Calculated properties

Task: estimate the CHGNet 0.3.0 (machine-learned potential) result for Gd2O2Se (P-3m1).
Answer: average volume per atom 18 Å³/atom
When it is measured, the volume is 17.81 Å³/atom (diffraction).

Task: estimate the rVV10 result for L10 PtPd (P4/mmm).
Answer: average volume per atom 16 Å³/atom

Task: estimate the PET-OMat-S (machine-learned potential) result for La₂ScFeO₆ (Pm, No. 6).
Answer: average volume per atom 16 Å³/atom

Q: What does SevenNet-0 (machine-learned potential) give for hcp tin (P6₃/mmc, No. 194) (under 4.5 GPa pressure)?
A: The average volume per atom is 26 Å³/atom.
Measurements on Sn (I41/amd) at ambient pressure find a volume of 27.06 Å³/atom (298 K, diffraction).

Task: estimate the LDA result for CoZn₂O₃ (Cm, No. 8).
Answer: average volume per atom 11 Å³/atom

Task: estimate the GGA-PBE result for In6GaAs7 (R3m) (+0.5% biaxial strain in the (0001) plane).
Answer: average volume per atom 29 Å³/atom

Q: What does SevenNet-l3i5 (machine-learned potential) give for tetragonal rutile tin dioxide (+1.5% [100] uniaxial strain)?
A: The average volume per atom is 13 Å³/atom.
As measured, unstrained SnO2 (P42/mnm) has a volume of 11.91 Å³/atom (diffraction).

Q: What does GGA-PBEsol give for Li₂Ga₂Se₃S (Cm, No. 8) ((001) biaxial strain, ε = -1%)?
A: The average volume per atom is 22 Å³/atom.

Task: estimate the r²SCAN result for ZrNbN₂ (R3̄m, No. 166).
Answer: average volume per atom 11 Å³/atom

Q: What does PET-OMat-S (machine-learned potential) give for TiVGe2 (Pmmm)?
A: The average volume per atom is 15 Å³/atom.

Task: estimate the rev-vdW-DF2 result for MgCu₂O₃ (P4mm, No. 99) (under 6 GPa pressure).
Answer: average volume per atom 11 Å³/atom
In the lab, MgCu2O3 (Pmmn) at ambient pressure shows a volume of 9.94 Å³/atom (diffraction).

Task: estimate the LDA result for GeSiCSn (Cm, No. 8) ((001) biaxial strain, ε = +3%).
Answer: average volume per atom 18 Å³/atom

Q: What does GGA-PBE give for Ti₅CoSn₃ (P6₃/mcm, No. 193)?
A: The average volume per atom is 18 Å³/atom.

Q: What does GGA-PBE give for wurtzite beryllium telluride (P6₃mc, No. 186)?
A: The average volume per atom is 23 Å³/atom.

Q: What does r2SCAN+rVV10 give for Ge7Sn (P3m1)?
A: The average volume per atom is 24 Å³/atom.

Q: What does PBE+D3(BJ) give for 3R-tantalum diselenide?
A: The average volume per atom is 21 Å³/atom.
Experimentally, TaSe2 (P63/mmc) has a volume of 21.58 Å³/atom (diffraction).

Task: estimate the AM05 result for aluminum niobate (AlNbO₄) (Pnc2, No. 30) ((100) biaxial strain, ε = -2.25%).
Answer: average volume per atom 10 Å³/atom

Q: What does GGA-PBEsol give for rock-salt lanthanum antimonide?
A: The average volume per atom is 34 Å³/atom.
In the lab, LaSb (Fm-3m) shows a volume of 34.17 Å³/atom (diffraction).

Q: What does r²SCAN give for Pb₂SeTe (Pm, No. 6) ((010) biaxial strain, ε = -1.5%)?
A: The average volume per atom is 32 Å³/atom.

Q: What does SevenNet-0 (machine-learned potential) give for InGa2AlO6 (R3)?
A: The average volume per atom is 10 Å³/atom.

Q: What does GGA-PBEsol give for Cd₆SSe₂Te₃ (C2/m, No. 12)?
A: The average volume per atom is 24 Å³/atom.

Q: What does AM05+U give for indium(III) oxide (In₂O₃) (P4̄m2, No. 115)?
A: The average volume per atom is 14 Å³/atom.
When In2O3 (R-3c) is measured, the volume is 12.61 Å³/atom (diffraction).

Task: estimate the MACE-MPA-0 (machine-learned potential) result for MoNb3O8 (Cm) (at 6 GPa).
Answer: average volume per atom 14 Å³/atom

Task: estimate the PET-MAD-S 1.6 (machine-learned potential) result for hexagonal tungsten disilicide (P6₂22, No. 180).
Answer: average volume per atom 13 Å³/atom
As measured, WSi2 (I4/mmm) has a volume of 13.48 Å³/atom (diffraction).

Q: What does GGA-PBE give for In₄N₃As (Amm2, No. 38) ((010) biaxial strain, ε = -2%)?
A: The average volume per atom is 19 Å³/atom.

Q: What does GGA-PBE give for S (P3121) (remark: doubtful)?
A: The average volume per atom is 34 Å³/atom.
Experimentally, S (Fddd) has a volume of 25.52 Å³/atom (diffraction).

Q: What does GGA-PBE give for VTaO₄ (P4̄m2, No. 115)?
A: The average volume per atom is 10 Å³/atom.

Task: estimate the BLYP result for MgAl₂CGe (P3m1, No. 156) (under 4.5 GPa pressure).
Answer: average volume per atom 16 Å³/atom

Q: What does GGA-PBEsol give for Ni₃AgZn₄ (Cmmm, No. 65)?
A: The average volume per atom is 12 Å³/atom.

Q: What does rigid-ion Morse (force field) give for Ba₃Ti₂SnO₉ (Cmmm, No. 65) (under 2.5 GPa pressure)?
A: The average volume per atom is 13 Å³/atom.

Q: What does PBE+D3(BJ) give for Zn2NCl (P3m1)?
A: The average volume per atom is 17 Å³/atom.

Q: What does rev-vdW-DF2 give for PAsO₄ (Pnma, No. 62) ((100) biaxial strain, ε = -3%)?
A: The average volume per atom is 12 Å³/atom.
Measurements on unstrained PAsO4 (Pnma) find a volume of 12.71 Å³/atom (diffraction).